First-principles data

Crystal & Space group & Theory & Result & expt. \\
\hline
Li₂SO₄·H₂O & No. 4 & r2SCAN meta-GGA & calculated min. direct gap 6.47 eV & - \\
TlGaTe₂ & No. 140 & DFT (PBEsol) & lattice parameter along the a axis 8.350 Å; unit-cell parameter c 6.766 Å & a = 8.429 Å \\